First-principles data

crystal & space group & case & functional & remark & result & experiment \\
\hline
tetragonal Ta$_{2}$W$_{2}$Ag intermetallic & I4/mmm, tetragonal & - & DFT (PBEsol) & - & density of states within about 0.2 eV of the Fermi energy 0.852 states/eV per atom; Hill shear modulus 49.52 GPa; aggregate Young's modulus Y (VRH) 138.3 GPa; C11 296.1 GPa; C12 217.2 GPa; C13 209.4 GPa & - \\
triclinic Te$_{2}$O$_{3}$F$_{2}$ & P$\bar{1}$, triclinic & biaxially strained by +2% in the (001) plane & rVV10 & - & E$_{strain}$ 2.730 meV atom⁻¹; mean in-plane stress σ$_{∥}$ (positive = tensile) 1.422 GPa & - \\
GaNaTe₂ & #122 & - & SOGGA & doubtful: it relaxed to a cell whose proportions differ from the given one's by over 8% & ΔE$_{f}$ -0.49 eV/atom & - \\
rhombohedral In$_{2}$Al$_{5}$As$_{4}$Sb$_{3}$ & R3m, rhombohedral & - & HSE12 & - & calculated E$_{gap}$ 0.60 eV & - \\
tetragonal Ti$_{6}$Mo$_{2}$CuNi$_{3}$ intermetallic & I4mm, tetragonal & - & MS-B86bl & doubtful: it includes the strain energy of another functional's geometry & ΔE$_{f}$ -0.25 eV/atom & - \\
rock-salt MgS & Fm-3m & - & DFT (PBEsol) & - & volume 17.4 A^3/atom & volume = 17.61 Å³/atom (diffraction) \\
orthorhombic RbO$_{2}$Cl & Cmcm, orthorhombic & biaxially strained by -1% in the (001) plane & DFT (r2SCAN) & - & cell parameter a 6.286 Å; cell length b 6.397 Å; lattice parameter c 7.874 Å; mass density 3.208 g/cc; average nearest-neighbor distance 1.914 Å; shortest O–X distance (X in the first shell) 1.573 Å & - \\
tetragonal Ga$_{2}$S$_{2}$Se & I4$_{1}$md, tetragonal & - & G0W0+BSE & - & 589 nm refractive index with excitonic contributions included 2.473 & - \\
orthorhombic BAl$_{2}$P$_{3}$ & Immm, orthorhombic & - & DFT (r2SCAN) & without LO-TO splitting & ω$_{max}$(Γ) 358 cm⁻¹ & - \\
monoclinic NaLi$_{2}$Ta$_{3}$O$_{6}$ (sodium lithium tantalum oxide) & Cm, monoclinic & - & r2SCAN+rVV10 & - & ΔE$_{f}$ -2.53 eV/atom & - \\
cubic ScCuIn intermetallic & F$\bar{4}$3m, cubic & - & LDA+SOC & - & density of states within about 0.2 eV of the Fermi energy 1.184 states/eV per atom; average band velocity magnitude at E$_{F}$ 2.633 10⁵ m/s & - \\
tetragonal SrRuIrAs$_{2}$ (strontium ruthenium iridium arsenide) & I$\bar{4}$m2, tetragonal & - & PET-OMAD-S (machine-learned potential) & - & volume 19.6 A^3/atom & - \\
monoclinic CaY$_{2}$F$_{8}$ (calcium yttrium fluoride) & C2/m, monoclinic & - & DFT (PBEsol) & - & electron band mass 0.63 m0 & - \\
monoclinic SnPtS$_{2}$TeSe & C2/m, monoclinic & - & rev-vdW-DF2 & doubtful: it includes the strain energy of another functional's geometry & ΔE$_{f}$ -0.41 eV/atom & - \\
Hg3ZnSeTe3 & Pmm2 & +2.4% biaxial strain in the (001) plane & Stillinger-Weber (force field) & - & lowest optical phonon frequency at Γ (imaginary shown as negative) 39.96 cm⁻¹ & - \\
rhombohedral CrRu$_{2}$In intermetallic & R$\bar{3}$m, rhombohedral & - & SevenNet-l3i5 (machine-learned potential) & not the ground state & bulk modulus B$_{0}$ 197 GPa & - \\